Calculated properties

crystal & symmetry & system & theory & result & lab value \\
\hline
Li3Ta8Ir8Al3Sn5 & Cm & - & r2SCAN & calculated band gap 0.8 eV & - \\
monoclinic Sn₃WTeSe₄ & Pc, #7 & - & HSE06+D3 & volume 24 Å³ per atom & - \\
HgIn4Te2Se & P2/m & - & r2SCAN+rVV10 & bulk modulus 46 GPa & - \\
brucite-type manganese dihydroxide & - & scheme: MBD-FI, parts: layers & HSE06+MBD-FI (on r2SCAN+U+rVV10's structures) & exfoliation energy in HSE06+MBD-FI 33.2 meV/Å² & - \\
hexagonal Hf₉Re₄Co & P6₃/mmc, #194 & - & r2SCAN & volume 19 Å³ per atom & - \\
tetragonal Mg₁₂Zn₃MoTe₁₆ & I4̄2m, #121 & - & r2SCAN+rVV10 & density 4.22 g/cm³; energy above competing phases 98 meV/atom; cohesive energy 3.07 eV/atom & - \\
rhombohedral SrBON & R3c, #161 & gap: HSE06, wavelength: 589, thickness: 500 & r2SCAN with independent particles and HSE06's gap & spread of the onset of absorption between polarisations 0.01 eV; absorption coefficient at 589 nm 0.00 per μm; limiting solar efficiency of a film 500 nm thick 0.0 %; electronic permittivity by independent particles 3.46; Abbe number 38.9 & - \\
orthorhombic InMoO₄ & Cmmm, #65 & - & r2SCAN+U & calculated least direct gap 1.72 eV & - \\
monoclinic Lu₉V₆C₁₄ & C2/m, #12 & - & r2SCAN & formation energy -0.6 eV per atom & - \\
Ag2CuTaTe4 & P-42m & - & HSE06 & calculated least direct gap 2.26 eV & - \\
orthorhombic indium orthovanadate & - & - & an optimally tuned hybrid (PBE-based) & tuned share of exact exchange at short range 21.4 %; spread of the Wannier function that it's tuned on 1.06 Å² & - \\
Sr2GeSi & Amm2 & - & r2SCAN+rVV10 & formation energy -0.6 eV per atom & - \\
RbScF4 & Cmcm & - & r2SCAN & density 3.23 g/cm³; energy above competing phases 8 meV/atom; cohesive energy 5.26 eV/atom & - \\
rhombohedral AgTaO₃ (silver tantalate) & R3̄, #148 & - & HSE06 & calculated least direct gap 3.95 eV; density 8.09 g/cm³ & AgTaO3 (perovskite type): density 9.244 g/cm³ (X-ray cell volume) \\
tetragonal Ag₆GaGe₉As₁₂ & I4̄, #82 & - & r2SCAN & formation energy 0.0 eV per atom & - \\
monoclinic Ga₃AlTa₂Sb₂O₁₆ & P2, #3 & carriers: electrons & HSE06 & least vertical distance from the electrons' band to the next, near its edge, in HSE06, up to 5 eV 0.41 eV & - \\
monoclinic Ca₂FeAlO₆ & P2₁/c, #14 & - & r2SCAN+U & volume 10 Å³ per atom & - \\
Na2Mg2Zr8In3N4 & P3m1 & - & PBEsol & density 5.67 g/cm³; energy above competing phases 27 meV/atom; states at Fermi level 0.45 per eV per atom & - \\
cubic HfTa₃(310) surface & Fm3̄m, #225 & - & r2SCAN+rVV10 & surface energy 2.6 J/m² & - \\
orthorhombic Ca₇Al₄Ge₆ & Cmmm, #65 & face: (0 1 0), rich: Ge & r2SCAN & surface energy of the lowest termination of (010) at the Ge-rich limit 0.49 J/m² & - \\
hexagonal MoOsB₄ & P6̄m2, #187 & - & r2SCAN & formation energy -0.3 eV per atom & - \\
Rh2Se3 & Pbcn & - & r2SCAN+rVV10 & formation energy -0.5 eV per atom & - \\
cubic Fe₃Si (triiron silicide) & Pm3̄n, #223 & - & r2SCAN & volume 12 Å³ per atom & Fe3Si (Fm-3m): volume 11.24 Å³/atom (diffraction) \\
triclinic Ca₁₆AuTi₁₅O₄₈ & P1, #1 & - & r2SCANh & density 4.32 g/cm³; energy above competing phases 23 meV/atom & - \\
rhombohedral Ti₄C₃N(011̄8) surface & R3̄m, #166 & - & the study of adsorption in HSE06 (starting from r2SCAN's structures) & adsorption energy of H by HSE06 -0.33 eV; adsorption energy of N by HSE06 0.19 eV; adsorption energy of H less that of N by HSE06 -0.52 eV & - \\
Li3SbAs2O9 & P-3 & - & r2SCAN+rVV10 & magnetic moment 0.0 μB per atom & - \\
tetragonal Ti₆Re₂Os₃Hg₅ & P4̄m2, #115 & - & r2SCAN+rVV10 & elongation of the equilibrium shape 1; flatness of the equilibrium shape 3.61; share of the equilibrium shape on its main form of face 65 %; mean surface energy of the equilibrium shape 1.14 J/m²; formation energy of a 5 nm particle -0.205 eV per atom; sphericity of the equilibrium shape 0.70 & - \\
monoclinic SrCaZn₂O₄ & P2₁/m, #11 & - & r2SCAN & bulk modulus 99 GPa & - \\
rhombohedral Cu₃ZnRuIr₃Te₁₆(011̄2) surface & R3̄, #148 & - & r2SCAN+rVV10 & surface energy 0.6 J/m² & - \\
Si4Te5Se3 & I-4 & - & r2SCAN & volume 62 Å³ per atom & - \\
monoclinic AgBi₂CuCl₈ & P2/c, #13 & - & HSE06 & calculated least direct gap 2.67 eV; calculated band gap with spin-orbit coupling 1.73 eV & - \\
tetragonal Li₂MgSiSe₄ & I4̄, #82 & - & r2SCAN & magnetic moment 0.0 μB per atom & - \\